First-principles data

When B substituting for C in Si2CGe (R3m) (1 in 7) is calculated with DFT (PBE), the density of states within about 0.4 eV of the Fermi level is 0.173 states/eV per atom.
We ran PBEsol+D3(BJ) on MgZnGa3AlO8 (R3m) and found that its computed band gap is 3.2 eV.
We ran r2SCAN+rVV10 on CaMnSi (P4/nmm) and found that its density of states within about 0.2 eV of the Fermi level is 0.648 states/eV per atom, its spin polarisation near the Fermi level is -47.00 % and its largest spin moment on one atom is 2.493 μB. In experiments on it, the ordered moment is 3.3 μB (for Mn, roughly, by neutron diffraction).
We ran r2SCAN+rVV10 on Hf2Ti2NbC5 (Imm2) and found that its computed band gap is 0.0 eV.
We ran PBE+D3(BJ) on a nanosheet of WMoSe4 (Pmma) (thickness of 4 layers) and found that its cleavage energy is 0.6 J/m2.
We ran RPBE on neutral N in an interstitial position in Hf3Ge2 (P4/mbm) (30-atom simulation cell, Hf-rich chemical potentials) (remark: doubtful: it includes the strain energy of another functional's geometry) and found that its formation energy is -2.0 eV.
We ran DFT (PBE) on Sb incorporated on the Si sublattice in Ge3Si (P3m1) (1 of 9 replaced) and found that its lattice constant a is 4.047 Å, its lattice constant c is 6.646 Å, its mean distance from the doped site to its 4 nearest neighbours is 2.678 Å and its change in volume per atom is 2.578 %.
We ran DFT (PBE) on the (010) surface of Al4P3As (Cm) (3.9 Å film) and found that its electron affinity is 3.7 eV.
We ran SevenNet-0 (machine-learned potential) on ScGaO3 (R3c) and found that its volume is 11 Å³/atom.
When the (001) surface of FeNi2 (P2/m) (6.0 Å film) is calculated with r2SCAN meta-GGA, the density of states within about 0.2 eV of the Fermi level is 0.878 states/eV per atom, the spin polarisation near the Fermi level is -67.26 % and the largest spin moment on one atom is 3.104 μB.
When a neutral Ge vacancy in HfGeO4 (Cmmm) (48-atom cell) is calculated with DFT (PBE), the mean outward shift of the defect site's first shell of neighbours is 0.273 Å and the largest shift of a host atom is 0.420 Å.
When Pb incorporated on the Al sublattice in GaAlSb2 (R3m) (1 of 7 replaced) is calculated with DFT (PBE), the computed widest gap near the Fermi level is 0.203 eV and the computed gap between filled and empty levels is 0.000 eV.
When the (100) surface of YNi2B2C (I4/mmm) (7.1 Å film) is calculated with DFT (PBE), the mean distance to the nearest neighbour is 1.835 Å, the distance between the film's outermost nuclei is 5.511 Å and the shortest distance between two atoms is 1.458 Å.
When AlInO3 (R3c) is calculated with DFT (PBEsol), the formation energy is -2.3 eV/atom.
When a neutral Nb vacancy in TaNbS2Te2 (P-6m2) (24-atom cell, from the pure elements) is calculated with DFT-LDA, the formation energy is 1.9 eV.
We ran PBEsol+U on WMoO4 (Cm) and found that its hole mass (harmonic mean over directions) is 0.486 m_e.
We ran PBE+D3(BJ) on elemental sulfur (S) (P3_121) and found that its electron effective mass is 1.29 m_e.
When Ga3AlN3P (0 1 0) (Cm) (film 8.3 angstroms in thickness) is calculated with DFT-LDA (remark: doubtful: it includes the strain energy of another functional's geometry), the surface energy is 1.0 J/m2.
We ran PBE+D3(BJ) on the (100) surface of GaAl2AsSb2 (Imm2) (8.5 Å film) and found that its electron affinity is 4.1 eV.
We ran DFT (PBE) on Sn2PbO4 (P4_2/mbc) (remark: doubtful: it includes the strain energy of another functional's geometry) and found that its energy of mixing from Pb3O4 and Sn3O4 in the P42/mbc structure is 178.3 meV/atom.
We ran DFT (PBEsol) on PdSeS (0 0 1) (P2_1/c) (film 5.6 angstroms in thickness) and found that its work function is 5.0 eV.
We ran r2SCAN meta-GGA on cotunnite-type strontium dihydride (0 0 1) (film 18.0 angstroms in thickness) and found that its ionization potential is 4.6 eV.
When the (100) surface of Re2SiGe (P21) (9.6 Å film) is calculated with r2SCAN meta-GGA, the work function is 4.5 eV.
When neutral Kr in an interstitial position in GeSi5N8 (Pm) (vs. pure elements, 28 atoms/cell) is calculated with DFT (PBEsol), the formation energy is 4.2 eV.
We ran DFT (PBE) on HfZrSi4 (0 1 0) (Amm2) (film 3.7 angstroms in thickness) and found that its surface energy is 1.9 J/m2.
We ran DFT-LDA on rocksalt zinc monoxide (1 1 0) (film 10.7 angstroms in thickness) (remark: doubtful: it includes the strain energy of another functional's geometry) and found that its surface energy is 1.8 J/m2.
When MgCr2Se4 (Fd-3m) is calculated with PET-OMat-S (machine-learned potential), the volume is 22 Å³/atom.
When quartz-type germanium(IV) oxide (0001) (film 5.7 angstroms in thickness) is calculated with HSE06@PBE, the computed band gap is 4.0 eV. In the lab, bulk GeO2 (hexagonal, quartz type, P3121) shows a band gap of 6.6 eV.
We ran DFT (PBE) on BaAl2Si2 (Pnma) and found that its lattice constant a is 10.14 Å, its lattice constant b is 4.261 Å, its lattice constant c is 10.94 Å, its density is 3.478 g/cm³, its mean distance to the nearest neighbour is 2.690 Å and its shortest distance between two atoms is 2.524 Å. Experiment gives BaAl2Si2 (Pnma) a = 10.074, b = 4.226, c = 10.865 Å (10 K, diffraction, on the paper's own axes).
When Sn2GeSi (11-20) (R3m) (H-capped slab of thickness 8.7 Å) is calculated with RPBE, the ionization potential is 4.4 eV.
When the neutral O vacancy (site 1 of 2) in silicon(IV) oxide (SiO2) (P2_13) (24-atom simulation cell, Si-rich chemical potentials) is calculated with PBE+D3(BJ) (remark: doubtful: it includes the strain energy of another functional's geometry), the formation energy is 1.0 eV.
When TaWCo4 (P-6m2) is calculated with EAM (force field), the elastic constant C44 is 55.47 GPa and the Poisson's ratio (Hill average) is 0.350.